Calculated properties

With HSE06@PBE, we obtain for Ba2LaTaO6 (Pmm2) a computed Eg (direct) of 4.887 eV.
Calculations on zinc-blende BP (F-43m) (+2.4% biaxial strain in the (001) plane) with PBE0@PBE yield a computed Eg (direct) of 4.547 eV. Experimentally, BP (F-43m) has a smallest direct gap of 4.25 eV (film, photo- and electroreflectance).
Calculations on BaHfMoO6 (F-43m) with DFT (PBE) yield a computed energy gap of 1.4 eV.
Calculations on BaSeO4 (F-43m, no. 216) (external pressure of 7.5 GPa) with RPBE yield a computed Eg (direct) of 3.799 eV.
With PET-MAD-S 1.6+D3(BJ) (machine-learned potential), we obtain for ordered Ga0.2Al0.8Sb (Imm2, no. 44) an average volume per atom of 29 Å³/atom.
Calculations on SnSiO4 (P21) (+0.5% biaxial strain in the (010) plane) with SevenNet-l3i5+D3(BJ) (machine-learned potential) yield an energy relative to the unstrained structure of 0.137 meV/atom and a direction-averaged in-plane stress σip (positive for tension) of 0.293 GPa.
With DFT (PBEsol), we obtain for TiSO5 (Pnma, no. 62) (under biaxial strain of +0.8% in the (001) plane) an energy relative to the unstrained structure of 0.770 meV/atom and a direction-averaged in-plane stress σip (positive for tension) of 1.446 GPa.
Calculations on Ge2Si (Pmn21, no. 31) with DFT (PBEsol) yield a computed energy gap of 0.4 eV.
With SevenNet-0 (machine-learned potential), we obtain for RuZrCaSrO6 (Pmmm, no. 47) (remark: without LO-TO splitting) a highest optical phonon frequency at Γ of 771 cm^-1.
With SevenNet-0 (machine-learned potential), we obtain for FeMnCaP2 (I-4m2, no. 119) a bulk modulus of 83 GPa.
Calculations on InAuBaAs2 (P3m1, no. 156) with rev-vdW-DF2 yield an average volume per atom of 28 Å³/atom.
With PBE+U, we obtain for Pb4MnAs3O13 (R3m) an average volume per atom of 13 Å³/atom.
With DFT (PBE), we obtain for In2Sc2YN5 (Cm, no. 8) a computed energy gap of 1.2 eV.
Calculations on Ni2Co4FeMn (P3m1, no. 156) (under biaxial strain of +1% in the (0001) plane) with DFT (PBEsol) yield a (0001) out-of-plane strain of -0.541 %.
Calculations on FeMn3Ge2O8 (Imma, no. 74) with PBE+U yield an E_f of -2.0 eV/atom.
Calculations on ordered GaP0.5As0.5 (P3m1, no. 156) (under biaxial strain of -3% in the (0001) plane) with DFT (PBEsol) (remark: doubtful) yield a direction-averaged optical dielectric constant of 11.30.
Calculations on defect chalcopyrite ZnGa2S4 (I-4) (-2% biaxial strain in the (001) plane) with r2SCAN meta-GGA yield a (001) out-of-plane strain of 1.908 %.
Calculations on Hf2SeSCl4 (P4/mmm) with rev-vdW-DF2 yield an E_f of -1.5 eV/atom.
With DFT-LDA, we obtain for Ni2PdSi3 (P4mm, no. 99) ([100] axis strained uniaxially by -1%) an average volume per atom of 12 Å³/atom.
Calculations on In4N3P (P3m1) with DFT (PBEsol) yield an average volume per atom of 18 Å³/atom.
With TPSS, we obtain for B2AlSb3 (C2221, no. 20) a computed Eg (direct) of 0.340 eV.
With DFT (PBEsol), we obtain for Sn3GeSi2N8 (Pm, no. 6) (under biaxial strain of +3% in the (001) plane) an energy relative to the unstrained structure of 15.03 meV/atom and a direction-averaged in-plane stress σip (positive for tension) of 5.964 GPa.
Calculations on Fe5AgO8 (Pmna, no. 53) with PBE+U yield a magnetic moment per atom of 0.4 Bohr magnetons per atom.
Calculations on HgPb3S3Se (Pm, no. 6) with PET-OMat-S+D3(BJ) (machine-learned potential) (remark: without LO-TO splitting) yield a highest optical phonon frequency at Γ of 244 cm^-1.